DFT results

crystal & space group & system & theory & remark & result & expt. \\
\hline
tetragonal NaYTe$_4$O$_{10}$ & P4$_2$/nbc, tetragonal & - & DFT-r2SCAN & - & ΔE$_f$ -1.69 eV/atom & - \\
rhombohedral YFe$_3$ & R-3m, rhombohedral & - & LAK & - & V/N 17.1 Å^3/atom & - \\
AlB2-type titanium diboride & - & - & HSEsol & - & V/N 8.3 Å^3/atom & volume = 8.59 Å³/atom (diffraction) \\
cryolite (sodium hexafluoroaluminate) & - & - & PET-OMat (a learned potential that was trained on PBE), at its own relaxed structure and not DFT's & - & V/N 12.2 Å^3/atom & volume = 11.75 Å³/atom (diffraction) \\
diamond-cubic germanium & - & - & r2SCANh & - & a 5.658 angstrom & a = 5.657 Å (single crystal, p-type, net acceptors 3e16 cm-3) \\
YCrO4 & I41/amd & - & RPBE & - & V/N 13.9 Å^3/atom & volume = 13.17 Å³/atom (diffraction) \\
monazite lanthanum phosphate & - & at the r2SCAN geometry & HSE06 with spin-orbit coupling & - & calculated minimum direct band gap 7.61 eV & band gap = 8.7 eV \\
CeNi2Al3 & P6/mmm & - & RPBE & - & v$_L$ 5.92 km/s; transverse sound velocity v$_t$ 3.50 km/s; characteristic Debye temperature Θ 451 K & - \\
defect chalcopyrite zinc thiogallate & - & at the r2SCAN geometry & DFT-HSE06 & - & calculated minimum direct band gap 3.55 eV & - \\
monoclinic CuHg(SeO$_3$)$_2$ & P2$_1$/c, monoclinic & - & r2SCAN+D3 & - & spin moment per Cu atom 0.68 Bohr magnetons & - \\
CdSiO3 & P21/c & - & rVV10 & - & V/N 13.2 Å^3/atom & volume = 12.62 Å³/atom (293 K, diffraction) \\
orthorhombic cesium tetrachloromercurate (Cs$_2$HgCl$_4$) & Pnma, orthorhombic & - & HSE06, corrected for spin-orbit coupling & - & calculated minimum direct band gap 4.41 eV & - \\
half-Heusler HfPdSn & F-43m & - & DFT-r2SCAN & - & V/N 21.1 Å^3/atom & volume = 20.83 Å³/atom (diffraction) \\
EuF2 & Fm-3m & - & PBEsol, at 300 K with vibrations, on the crystal relaxed again in that & - & V/N 16.2 Å^3/atom & volume = 16.23 Å³/atom (diffraction) \\
hemimorphite (Zn$_4$Si$_2$O$_7$(OH)$_2$·H$_2$O) & - & - & r2SCAN+D4 & - & a 8.393 angstrom; b 10.701 angstrom; unit-cell edge length c 5.067 angstrom & a = 8.388, b = 10.718, c = 5.131 Å (diffraction, on the paper's own axes) \\
trigonal Co$_4$Nb$_2$O$_9$ & P-3c1, trigonal & - & HSE06+D3 & D3 may have made this false & calculated energy band gap 3.38 eV & - \\